Simulation summary

Task: estimate the MACE-MPA-0 (machine-learned potential) result for MnHgS<sub>2</sub> [P3m1] (remark: not the ground state; without LO-TO splitting).
Answer: highest zone-center phonon frequency 279 cm-1

Task: estimate the DFT-LDA result for Na6SbBi [P-6m2] (-1% uniaxial strain along [0001]) (remark: without LO-TO splitting).
Answer: highest zone-center phonon frequency 211 cm-1

Q: What does DFT (PBEsol) give for Au<sub>4</sub>PF [P-43m] (remark: without LO-TO splitting)?
A: The highest zone-center phonon frequency is 467 cm-1.

Task: estimate the r2SCAN meta-GGA result for Ta<sub>2</sub>O<sub>5</sub> (ditantalum pentoxide) [Cmmm] (+2.25% (001) biaxial strain, out-of-plane dimension fixed) (remark: without LO-TO splitting).
Answer: highest zone-center phonon frequency 764 cm-1

Task: estimate the PET-OMAD-S (machine-learned potential) result for ordered ZrSi<sub>0.5</sub>Ge<sub>0.5</sub> [Pmmm] (remark: without LO-TO splitting).
Answer: highest zone-center phonon frequency 326 cm-1

Task: estimate the PET-OMat-S (machine-learned potential) result for TiHf<sub>2</sub>NbO<sub>8</sub> [C2/m] (remark: without LO-TO splitting).
Answer: highest zone-center phonon frequency 772 cm-1

Task: estimate the PET-MAD-S 1.6 (machine-learned potential) result for NbVSi<sub>2</sub> [Pmmm] (remark: without LO-TO splitting).
Answer: highest zone-center phonon frequency 438 cm-1

Task: estimate the Stillinger-Weber (force field) result for a sheet of WSTe (biaxially strained in plane by -1%) (remark: without LO-TO splitting).
Answer: highest zone-center phonon frequency 484 cm-1

Q: What does rev-vdW-DF2 give for Pb4C3Ge [Amm2] (remark: without LO-TO splitting)?
A: The highest zone-center phonon frequency is 456 cm-1.

Task: estimate the DFT (PBEsol) result for Cs2SnI6 [Fm-3m] (+2% uniaxial strain along [001]) (remark: without LO-TO splitting).
Answer: highest zone-center phonon frequency 158 cm-1

Task: estimate the DFT (PBE) result for marcasite-type ruthenium diphosphide (remark: without LO-TO splitting).
Answer: highest zone-center phonon frequency 493 cm-1

Q: What does SevenNet-l3i5 (machine-learned potential) give for YSc<sub>2</sub>GaN<sub>4</sub> [I4/mmm] (remark: without LO-TO splitting)?
A: The highest zone-center phonon frequency is 509 cm-1.

Task: estimate the GFN1-xTB (tight binding) result for ordered Sn<sub>0.2</sub>Si<sub>0.8</sub>C [P3m1] (remark: without LO-TO splitting).
Answer: highest zone-center phonon frequency 864 cm-1

Q: What does PET-OMAD-S (machine-learned potential) give for Zr<sub>2</sub>VCN<sub>2</sub> [P3m1] (remark: without LO-TO splitting)?
A: The highest zone-center phonon frequency is 630 cm-1.

Q: What does DFT (PBE) give for Y<sub>2</sub>PtZn [P4/mmm] (+1% (001) biaxial strain, out-of-plane dimension fixed) (remark: without LO-TO splitting)?
A: The highest zone-center phonon frequency is 178 cm-1.

Q: What does DFT (PBE) give for hexagonal cadmium(II) telluride (remark: without LO-TO splitting)?
A: The highest zone-center phonon frequency is 135 cm-1.
In the lab, CdTe (F-43m) shows a highest zone-centre phonon of 141 cm⁻¹ (Raman scattering).

Q: What does PET-OMAD-S (machine-learned potential) give for Ga4N3P [P-43m] (on the lattice of Al4N3P) (remark: without LO-TO splitting)?
A: The highest zone-center phonon frequency is 603 cm-1.

Task: estimate the DFT (PBE) result for B2 CoFe [Pm-3m] (biaxial ε<sub>∥</sub> = -3.6%, (001) plane) (remark: without LO-TO splitting).
Answer: highest zone-center phonon frequency 262 cm-1

Q: What does Tersoff (force field) give for Ge<sub>5</sub>Si [P3m1] (biaxial ε<sub>∥</sub> = -1%, (0001) plane) (remark: without LO-TO splitting)?
A: The highest zone-center phonon frequency is 434 cm-1.

Task: estimate the rVV10 result for ordered GeS<sub>0.25</sub>Se<sub>0.5</sub>Te<sub>0.25</sub> [Pm] (remark: without LO-TO splitting).
Answer: highest zone-center phonon frequency 273 cm-1

Task: estimate the DFT (PBE) result for B1 sodium fluoride (uniaxially strained by +2% along [110], zero transverse strain) (remark: without LO-TO splitting).
Answer: highest zone-center phonon frequency 227 cm-1
In the lab, unstrained NaF (Fm-3m) shows a highest zone-centre phonon of 250.5 cm⁻¹.

Q: What does DFT (PBE) give for ZrS (zirconium monosulfide) [P4/nmm] (remark: without LO-TO splitting)?
A: The highest zone-center phonon frequency is 288 cm-1.

Q: What does DFT-LDA give for ordered Sn<sub>0.5</sub>Ge<sub>0.5</sub>Se<sub>2</sub> [P-3m1] (remark: doubtful: it relaxed to a cell whose proportions differ from the given one's by over 8%; without LO-TO splitting)?
A: The highest zone-center phonon frequency is 257 cm-1.

Q: What does DFT (PBEsol) give for TaBSi<sub>2</sub> [P3m1] (in the TaBGe<sub>2</sub> lattice) (remark: without LO-TO splitting)?
A: The highest zone-center phonon frequency is 569 cm-1.